DFT results

Crystal & Symmetry & Functional & Remark & net spin moment [μB/atom] & measured \\
\hline
ScMnSi & No. 189 & r²SCAN & - & 0.00 & - \\
FeCoPd$_4$Be$_6$ & No. 123 & r²SCAN & - & 0.00 & - \\
MnIrAs & F-43m & r²SCAN & - & 1.03 & - \\
InTiO$_3$ & No. 61 & r2SCAN+U & - & 0.00 & - \\
FeNi & No. 227 & GGA-PBEsol & - & 1.60 & Fe0.5Ni0.5 (alloy, Fm-3m): saturation moment per atom 1.65 μB (magnetisation) \\
Ba4TiTa3O12 & Im-3m & r²SCAN & - & 0.00 & - \\
YAuRu$_2$O$_6$ & No. 41 & r²SCAN & - & 0.00 & - \\
KGd$_4$H$_3$Br$_8$ & No. 11 & r²SCAN & the magnetic order is undecided & 0.00 & - \\
CuTi$_2$SbO$_6$ & No. 1 & r2SCAN+rVV10 & - & 0.00 & - \\
Mn$_3$ScO$_6$ & No. 1 & r²SCAN & - & 0.00 & - \\
Bi2PdHfSe6 & P3 & r2SCAN+rVV10 & - & 0.00 & - \\
LiCdBi & P63mc & r2SCAN+D4 & - & 0.00 & - \\
ScCrC$_2$ & No. 194 & r²SCAN & - & 0.00 & - \\
Ag$_3$ScO$_3$ & No. 2 & r²SCAN & - & 0.00 & - \\
NaSrNbVO$_6$ & No. 4 & r²SCAN & - & 0.00 & - \\
Ca$_2$BiO$_4$ & No. 55 & r²SCAN & - & 0.00 & - \\
V$_2$Pd$_5$Cu & No. 123 & r²SCAN & - & 0.00 & - \\
Mg2FeInMo2O8 & Imm2 & r2SCAN+U & - & 0.00 & - \\
Ta$_5$AuC$_4$ & No. 194 & r²SCAN & - & 0.00 & - \\
orthorhombic lanthanum titanium trioxide & No. 62 & r2SCAN+U & - & 0.00 & LaTiO3 (phase not stated): saturation moment per atom 0.0014 μB (polycrystal, 4.2 K, weak ferromagnet, approximate value) \\
HfMoRu & No. 164 & r²SCAN & - & 0.00 & - \\
BaIrO5 & P-1 & r²SCAN & - & 0.00 & - \\
SrIn$_2$ZrN$_4$ & No. 166 & r²SCAN & - & 0.00 & - \\
MnFeHfN$_3$ & No. 139 & r²SCAN & - & 0.57 & - \\
CoZn$_2$In & No. 47 & r²SCAN & - & 0.00 & - \\
zincblende calcium monotelluride & - & r2SCAN+rVV10 & - & 0.00 & - \\
WAl2As4 & P21 & r2SCAN+rVV10 & - & 0.00 & - \\
CoNi$_2$Zn$_2$P$_2$S$_2$ & No. 25 & r2SCAN+rVV10 & - & 0.00 & - \\
Ba$_2$CaMoO$_6$ & No. 225 & r²SCAN & - & 0.00 & - \\
GdCo$_4$B & No. 191 & r²SCAN & - & 0.42 & saturation moment per atom 0.542 μB (CeCo4B type, 4.2 K) \\
ordered Na$_{0.5}$Li$_{0.5}$O & No. 67 & r²SCAN & - & 0.00 & - \\
Si$_4$CN$_4$ & No. 33 & r²SCAN & - & 0.00 & - \\